Q: What does HSE06+D3(BJ) give for PtSeTe (No. 164) (-1.5% strain applied along the [1-100] axis)?
A: The computed band gap E<sub>g</sub> is 0.00 eV.

Q: What does HISS give for MgScTiCSn (No. 47)?
A: The volume per atom is 16.6 Å³ per atom.

Task: estimate the AK13 result for Rb<sub>4</sub>Pt<sub>2</sub>S<sub>2</sub>TeSe (No. 8).
Answer: average high-frequency dielectric constant 4.739 and directionally averaged long-wavelength refractive index 2.177

Task: estimate the r²SCAN result for Nb<sub>4</sub>Mo<sub>3</sub>Pt intermetallic (No. 47) (+4.5% (001) biaxial strain, out-of-plane dimension fixed).
Answer: N(E) within ~0.2 eV of E<sub>F</sub> 0.701 states/eV per atom, strain energy 94.38 meV atom⁻¹ and average in-plane stress (tensile positive) 18.08 GPa

Task: estimate the PBEsol result for HfVO<sub>4</sub> (hafnium vanadium oxide) (No. 109) (remark: doubtful: the cell and its end members may not have kept one structure).
Answer: formation energy referenced to the P42/mnm phases of VO<sub>2</sub> and HfO<sub>2</sub> 72.77 meV atom⁻¹

Experimentally, ZrSiO4 (I41/amd) has a highest zone-centre phonon of 1008 cm⁻¹ (zircon, tetragonal, Raman spectroscopy).
Q: What does PBEsol give for zircon (ZrSiO<sub>4</sub>) (remark: without LO-TO splitting)?
A: The top zone-centre optical mode is 994 cm⁻¹.

Q: What does r²SCAN give for LaSeF (lanthanum fluoride selenide) (No. 166) (with the lattice vectors of LaSF)?
A: The nearest-neighbor distance averaged over all atoms is 2.689 Å and the average Se-site bond length (4 nearest neighbors) is 2.900 Å.

Task: estimate the DD-RSH-CAM result for NaAgCdGeSe4 (I-4).
Answer: computed minimum direct energy gap 2.338 eV

Q: What does SevenNet-l3i5 (machine-learned potential) give for orthorhombic TiPd martensite (+1.12% shear deformation between [001] and [100])?
A: The strain energy is 0.053 meV atom⁻¹ and the shear stress is 0.095 GPa.

In experiments on LaCoO3 (R-3c), the band gap is 0.6 eV (rhombohedral distorted perovskite).
Task: estimate the HSE06 result for LaCoO<sub>3</sub> (lanthanum cobalt oxide) (No. 167).
Answer: computed band gap E<sub>g</sub> 2.64 eV

Q: What does SevenNet-0 (machine-learned potential) give for Ba2AgAuSb2 (Pc) (+0.5% uniaxial strain along [100])?
A: The strain energy is 0.072 meV atom⁻¹ and the longitudinal stress in uniaxial tension (+) or compression (−) is 0.142 GPa.

Task: estimate the PBEsol result for Y<sub>6</sub>WO<sub>12</sub> (yttrium tungsten oxide) (No. 148) (+3% equibiaxial strain in (11-20)).
Answer: computed band gap E<sub>g</sub> 3.17 eV

Task: estimate the PET-OMAD-S (machine-learned potential) result for MgCu2SnTe4 (I-42m).
Answer: ΔH<sub>f</sub> -0.26 eV atom⁻¹

Q: What does PBEsol give for TiZn<sub>5</sub> intermetallic (No. 65)?
A: The frequency of the lowest Γ-point optical mode (negative values denote imaginary frequencies) is 115.0 cm⁻¹.

Task: estimate the r²SCAN result for BeGaAlSe4 (I-4).
Answer: orientationally averaged effective hole mass (harmonic average) 0.447 m₀

Task: estimate the HSE06 result for La<sub>2</sub>CrCoO<sub>6</sub> (lanthanum chromium cobalt oxide) (No. 148).
Answer: electron effective mass m* 1.53 m₀

Experiment gives CdS (P63mc) a band gap of 2.4 eV (295 K).
Q: What does HSE06 give for CdS (cadmium sulphide) (No. 154)?
A: The computed band gap E<sub>g</sub> is 1.73 eV.

Q: What does PBEsol+SOC give for Co<sub>3</sub>InN (cobalt indium nitride) (No. 221) (with the lattice vectors of Co<sub>3</sub>PdN)?
A: The N(E) within ~0.2 eV of E<sub>F</sub> is 0.678 states/eV per atom, the maximum site-projected spin moment is 0.844 μB and the largest single-atom μ<sub>orb</sub> (magnitude) is 0.039 μB.

Q: What does PBEsol give for Tl<sub>2</sub>SnZn<sub>2</sub>Te<sub>4</sub> (thallium tin zinc telluride) (No. 12)?
A: The volume per atom is 30.2 Å³ per atom.

Q: What does SCAN0 give for InGaAlAs3 (P3m1) (+3% uniaxial strain along [0001], other dimensions held)?
A: The computed band gap E<sub>g</sub> is 1.56 eV.

Q: What does r2SCAN+rVV10 give for W<sub>2</sub>TiMoTe<sub>8</sub> (tungsten titanium molybdenum telluride) (No. 187) (-0.75% strain applied along the [11-20] axis)?
A: The frequency of the lowest Γ-point optical mode (negative values denote imaginary frequencies) is 14.03 cm⁻¹.

Q: What does r2SCAN+D3(BJ)-ATM give for Ca<sub>2</sub>MgZn<sub>3</sub> intermetallic (No. 166)?
A: The volume per atom is 21.0 Å³ per atom.

Q: What does HSE06 give for Lu<sub>2</sub>C<sub>3</sub>N<sub>6</sub> (No. 167)?
A: The ΔH<sub>f</sub> is -0.84 eV atom⁻¹.

Q: What does TASK give for Rb2NaRhBr6 (P-3m1)?
A: The orientationally averaged effective hole mass (harmonic average) is 3.778 m₀.